{"formula": "B2NP", "sg": "P-6m2", "xc": "LDA", "V/N [Å^3/atom]": 13.0}
{"formula": "MoV3Se6Te2", "sg": "Pm", "xc": "rev-vdW-DF2", "V/N [Å^3/atom]": 21.4}
{"formula": "Al2SiO5", "sg": "Pnnm", "case": "-2.25% isotropic strain within the (001) plane", "xc": "PBE", "V/N [Å^3/atom]": 10.7, "measured": "unstrained Al2SiO5 (Pnnm): volume = 10.71 Å³/atom (295 K, diffraction)"}
{"formula": "Al2Sc3N5", "sg": "R-3m", "case": "-4.5% isotropic strain within the (0001) plane", "xc": "PBE", "V/N [Å^3/atom]": 9.6}
{"formula": "GaIn2Sb3", "sg": "P3m1", "case": "-1% axial strain in the [0001] direction", "xc": "SevenNet-l3i5 (machine-learned potential)", "V/N [Å^3/atom]": 34.3}
{"formula": "ZrTaNb4N6", "sg": "C2/m", "xc": "PBEsol", "V/N [Å^3/atom]": 10.7}
{"formula": "fluorite-type nickel disilicide", "case": "+3% axial strain in the [001] direction", "xc": "PET-MAD-S 1.6 (machine-learned potential)", "V/N [Å^3/atom]": 13.0, "measured": "unstrained NiSi2 (Fm-3m): volume = 13.17 Å³/atom (diffraction)"}
{"formula": "ZrGeSi4N8", "sg": "Pm", "xc": "PBE", "V/N [Å^3/atom]": 12.0}
{"formula": "TaNbMo2Ir4Si4", "sg": "Pm", "case": "-1.6% biaxial strain in the (001) plane", "xc": "PBEsol", "V/N [Å^3/atom]": 14.0}
{"formula": "cubic cesium lead bromide", "sg": "Pm-3m", "case": "+3% axial strain in the [110] direction", "xc": "r2SCAN", "V/N [Å^3/atom]": 42.1, "measured": "unstrained CsPbBr3 (Pm-3m): volume = 40.45 Å³/atom (diffraction)"}
{"formula": "L12 Pt3In", "sg": "Pm-3m", "case": "+1.6% biaxial strain in the (111) plane", "xc": "SevenNet-l3i5 (machine-learned potential)", "V/N [Å^3/atom]": 16.9, "measured": "unstrained Pt3In (Pm-3m): volume = 15.86 Å³/atom (diffraction)"}
{"formula": "Mo3NbS8", "sg": "Imm2", "xc": "LDA", "V/N [Å^3/atom]": 17.1}
{"formula": "Fe2LiNaF6", "sg": "Amm2", "case": "+0.5% axial strain in the [100] direction", "xc": "SevenNet-l3i5 (machine-learned potential)", "remark": "doubtful: it relaxed to a cell whose proportions differ from the given one's by over 8%", "V/N [Å^3/atom]": 12.0}
{"formula": "SiGe2N4", "sg": "P21/m", "case": "+3% isotropic strain within the (010) plane", "xc": "PBEsol", "V/N [Å^3/atom]": 12.3}
{"formula": "VTiTa2C4", "sg": "P2/m", "case": "+3% isotropic strain within the (001) plane", "xc": "PBE", "V/N [Å^3/atom]": 10.8}
{"formula": "HfZrO4", "sg": "P-4m2", "case": "+0.8% biaxial strain in the (110) plane", "xc": "PBE", "V/N [Å^3/atom]": 11.6}
{"formula": "InAg", "sg": "Pm-3m", "xc": "MACE-MPA-0 (machine-learned potential)", "V/N [Å^3/atom]": 21.3}
{"formula": "cinnabar (mercury sulfide)", "sg": "P3221", "xc": "PBE+D3(BJ)", "V/N [Å^3/atom]": 23.4, "measured": "volume = 23.55 Å³/atom (diffraction)"}
{"formula": "ZnMg5O6", "sg": "P2/m", "case": "-1.2% axial strain in the [001] direction", "xc": "rigid-ion Morse (force field)", "V/N [Å^3/atom]": 9.4}
{"formula": "GaInTe2", "sg": "R3m", "xc": "PBE+D3", "V/N [Å^3/atom]": 33.8}
{"formula": "NbPt2Si3", "sg": "Pmc21", "xc": "rev-vdW-DF2", "V/N [Å^3/atom]": 15.5}
{"formula": "Zn6CdSe3Te4", "sg": "R3m", "case": "+3% isotropic strain within the (0001) plane", "xc": "r2SCAN", "V/N [Å^3/atom]": 28.0}
{"formula": "GaBNP", "sg": "P3m1", "case": "pressurized to 5 GPa", "xc": "PBE", "V/N [Å^3/atom]": 11.7}
{"formula": "β-tin selenide", "xc": "LDA", "V/N [Å^3/atom]": 25.1, "measured": "SnSe (Fm-3m): volume = 27.27 Å³/atom (diffraction)"}